At the rev-vdW-DF2 level, BN (Fmm2) (at 2 GPa) shows a mean atomic volume of 8.6 Å3/atom. As measured, BN (F-43m) at ambient pressure has a volume of 5.91 Å³/atom (diffraction).
According to DFT-PBEsol, NiAs-type ScTe (P63/mmc) (-2.4% uniaxial strain along [0001]) has a mean atomic volume of 24.5 Å3/atom.
At the GFN1-xTB (tight binding) level, InGaAlP3 (P3m1) shows a mean atomic volume of 23.2 Å3/atom.
According to PET-MAD-S 1.6 (machine-learned potential), 2H-SiC (P63mc) (+2.4% uniaxial strain along [0001]) has a mean atomic volume of 10.6 Å3/atom. Experiment gives unstrained SiC (P63mc) a volume of 10.34 Å³/atom (diffraction).
According to GFN1-xTB (tight binding), GeSiC2 (R3m) has a mean atomic volume of 12.2 Å3/atom.
According to PET-MAD-S 1.6 (machine-learned potential), Zn2SeTe (P-4m2) (+2% uniaxial strain along [001]) has a mean atomic volume of 25.7 Å3/atom.
According to DFT-PBEsol, MoWAl6 (P4/mmm) has a mean atomic volume of 14.9 Å3/atom.
At the SevenNet-0 (machine-learned potential) level, NaInO2 (R-3m) shows a mean atomic volume of 12.9 Å3/atom.
According to DFT-r2SCAN, TiNbSi (P3m1) has a mean atomic volume of 17.4 Å3/atom.
At the WC level, CdHgSSe (P3m1) shows a mean atomic volume of 27.0 Å3/atom.
At the DFT-PBEsol level, Sr2AsBr (R-3m) shows a mean atomic volume of 32.1 Å3/atom.
According to PET-OMAD-S (machine-learned potential), GaAl2N3 (P3m1) has a mean atomic volume of 10.8 Å3/atom.
At the DFT-PBEsol level, Ta4As3P (C2) shows a mean atomic volume of 16.7 Å3/atom.
According to PET-OMat-S (machine-learned potential), LiCu2 (P6/mmm) has a mean atomic volume of 12.7 Å3/atom.
According to DFT-PBEsol, BaAlGeH (P3m1) (at 4 GPa) has a mean atomic volume of 19.3 Å3/atom. Experiment gives BaAlGeH (P3m1) at ambient pressure a volume of 21.32 Å³/atom (300 K, diffraction).
At the PET-OMAD-S (machine-learned potential) level, CsBr2F (P4/mmm) (+2% biaxial strain in the (001) plane) shows a mean atomic volume of 33.6 Å3/atom.